Simulation summary

At the r2SCAN meta-GGA level, MnO4Rb3 (space group I-42m) shows a volume of 20.8 Å³/atom. According to r2SCAN meta-GGA, lead metastannate (space group C2/m) (pressurized to 6 GPa) has a volume of 14.3 Å³/atom. Experiment gives PbSnO3 (Fd-3m) at ambient pressure a volume of 15.39 Å³/atom (diffraction). At the GGA-PBEsol level, Ba3Ni2O6 (space group I4/mmm) shows a volume of 14.6 Å³/atom. According to GGA-PBEsol, Ge7SiSn8 (space group P3m1) has a volume of 28.4 Å³/atom. At the HSEsol level, Au4CuSn4 (space group I-42m) shows a volume of 21.3 Å³/atom. According to GGA-PBEsol, HfZr3Ti4Ge4 (space group Amm2) (-3.6% biaxial strain in the (010) plane) has a volume of 16.6 Å³/atom. At the GGA-PBEsol level, CuAuSn (space group I4/mmm) shows a volume of 17.7 Å³/atom. At the SevenNet-l3i5+D3(BJ) (machine-learned potential) level, Br2H2Hf2OTe (space group Pm) shows a volume of 18.9 Å³/atom. At the rev-vdW-DF2 level, Te4TiZr (space group P2/m) shows a volume of 28.1 Å³/atom. According to rVV10, C6H10N2O4 (space group Ibam) (pressurized to 6 GPa) has a volume of 6.9 Å³/atom. Experiment gives C6H10N2O4 (Ibam) at ambient pressure a volume of 8.17 Å³/atom (293 K, diffraction). At the HSE06 hybrid DFT level, stannite Cu2HgSiTe4 (space group I-42m) (pressurized to 2 GPa) shows a volume of 27.2 Å³/atom. At the HSE06 hybrid DFT level, CuSbSr (space group P63/mmc) shows a volume of 26.3 Å³/atom.